CdI2-type TiTe2, Sc_Ti defect, 1 out of 9; rVV10; substitutional energy: -0.91 eV
B1 Nb1 W1(100) surface in Cmcm, 4.9 Å slab; GGA-PBEsol; work function: 4.18 eV
Ga1 Ni1 Sn1 in F-43m, neutral O_i defect, 24-atom host supercell; r2SCAN+rVV10; near-Fermi-level density of states (DOS, window half-width ≈ 0.4 eV): 0.385 states/eV per atom
As6 Ga8 P1 Sb1 in Pm; r²SCAN; lattice constant a: 6.981 Å; b-axis length: 4.031 Å; cell parameter along the c axis: 13.36 Å
P3 Pd4 Sr2 Zn1 in P-4m2, Cu_Pd defect (site 1 of 3), 1 out of 16; r2SCAN+rVV10; near-Fermi-level density of states (DOS, window half-width ≈ 0.4 eV): 0.431 states/eV per atom
C1 N2 Zn1 in I-42d; HSE06+BSE; lowest direct exciton binding energy: 0.792 eV; lowest dipole-allowed exciton energy: 4.478 eV; BSE refractive index at 589 nm: 1.979
Cd1 Hg1 Se5 Zn3(100) surface in Imm2, 6.2 Å slab; GGA-PBEsol; ionization energy: 5.33 eV
ScHfIr2 in P4/mmm; TM (remark: doubtful: it includes the strain energy of another functional's geometry); ΔHf: -0.92 eV atom⁻¹
Mn1 Se4 Sn1 Zn1 in Imma, neutral Sn_Se defect (next to 2 Mn, 1 Sn and 1 Zn), relative to the pure elements, supercell of 28 atoms; GGA-PBEsol; formation enthalpy: 1.27 eV
Hg1 Se1(100) surface in Pmmn, 10.8 Å slab; HSE06; calculated Eg (direct): 1.248 eV [experiment: bulk Hg1 Se1 (F-43m): band gap 0.0 eV (zero-gap material)]
Au4Sn2Sb in P21/m, Ga substituting for Au (7-fold site), 1 in 16; PET-MAD-S 1.6 (machine-learned potential); substitutional energy: 0.20 eV
PdAuCuSn2 in P3m1, (11-20) surface, 6.6 Å film; HSE06 (remark: doubtful: it includes the strain energy of another functional's geometry); surface energy γ: 0.75 J m⁻²
Ge2 La1 Ni1 Ru1(100) surface in I-4m2, 10.2 Å slab; HSE06; work function: 3.64 eV
MgMn2F6 in R-3, (0001) surface, 20.3 Å film; r²SCAN (remark: doubtful: the cell's symmetry or starting geometry may have kept it from a lower structure); ionization energy: 6.84 eV
Ca2WO5 in C2, (001) surface, 16.1 Å film; HSEsol; CBM depth below vacuum: 1.32 eV
Sr6N2BiSb in Fm-3m; r²SCAN; calculated largest spacing between adjacent energy levels near the Fermi level: 0.558 eV; calculated E_LUMO − E_HOMO: 0.558 eV
Sc4 Y1(110) surface in I4/m, 5.2 Å slab; LDA; work function: 3.11 eV
Cu1 Hf1 K1 S3 in Cmcm, Ti_Hf defect, 1 out of 6; HSE06; calculated largest spacing between adjacent energy levels near the Fermi level: 1.277 eV; calculated E_LUMO − E_HOMO: 1.277 eV [experiment: undoped Cu1 Hf1 K1 S3 (Cmcm): band gap 1.7 eV (powder, diffuse reflectance)]
Sc1 Y2 Zn1 in P4mm; WC (remark: doubtful: it includes the strain energy of another functional's geometry); ΔHf: -0.11 eV atom⁻¹
MgGaAlSe2Te2 in P1, Bi substituting for Se (site 1 of 2), 1 in 10; HSE06; lattice constant a: 6.012 Å; b-axis length: 6.088 Å; cell parameter along the c axis: 7.026 Å; mean dopant–neighbour distance over the 3 closest atoms: 2.753 Å; ΔV_atom/V_atom: 1.790 %
HP2-SiS2 in P21/c, Ru substituting for Si (site 1 of 3), 1 in 12; HSE06; lattice constant a: 7.461 Å; b-axis length: 7.566 Å; cell parameter along the c axis: 15.42 Å; mean dopant–neighbour distance over the 4 closest atoms: 2.211 Å; ΔV_atom/V_atom: 1.812 %
CdIn2Se4 in I41/amd, Zn substituting for In, 1 in 8; r²SCAN; lattice constant a: 8.030 Å; cell parameter along the c axis: 11.43 Å; mean dopant–neighbour distance over the 6 closest atoms: 2.660 Å; ΔV_atom/V_atom: -1.547 %
Nb2 S8 Sn1 Zr1 in P3m1, Cu_Sn defect, 1 out of 4; vdW-DF2; near-Fermi-level density of states (DOS, window half-width ≈ 0.4 eV): 0.441 states/eV per atom
V2Cr2GaSe8 in Imm2, (110) surface, 5.0 Å film; r²SCAN; work function: 5.38 eV
Bi1 In2 Pd8 in Cmmm, Sn_In defect, 1 out of 6; r²SCAN; lattice constant a: 5.701 Å; b-axis length: 5.705 Å; cell parameter along the c axis: 11.64 Å; mean dopant–neighbour distance over the 12 closest atoms: 2.823 Å; ΔV_atom/V_atom: 0.005 %
MgHf4InN2 in P-6m2, (11-20) surface, 6.4 Å film; PET-OMat-S (machine-learned potential); surface energy γ: 1.66 J m⁻²
La1 O6 Pb1 Sb1 in P312, neutral V_O defect, 27-atom host supercell; AM05; calculated largest spacing between adjacent energy levels near the Fermi level: 1.774 eV; calculated E_LUMO − E_HOMO: 1.774 eV
SrAg4Zn in P-6m2, Pd substituting for Ag (8-fold site), 1 in 24; r²SCAN; lattice constant a: 5.760 Å; cell parameter along the c axis: 4.378 Å; mean dopant–neighbour distance over the 8 closest atoms: 2.781 Å; ΔV_atom/V_atom: -0.550 %
Ca1 Ga3 Ir1(100) surface in I4mm, 8.4 Å slab; HSE06 (remark: doubtful: it includes the strain energy of another functional's geometry); surface energy γ: 0.89 J m⁻²
Se1 Te3 Zn4 in P3m1, Al_Zn defect (site 2 of 4), 2.78% Al-doped; WC; calculated largest spacing between adjacent energy levels near the Fermi level: 0.504 eV; calculated E_LUMO − E_HOMO: 0.000 eV
Pb3 S2 Se1 in P2_1/m; LAK (remark: doubtful: it includes the strain energy of another functional's geometry); ΔHf: -0.75 eV atom⁻¹
As1 Ga8 P7 in P3m1, Zn_Ga defect (site 6 of 8), 1 out of 24; r²SCAN; substitutional energy: 0.85 eV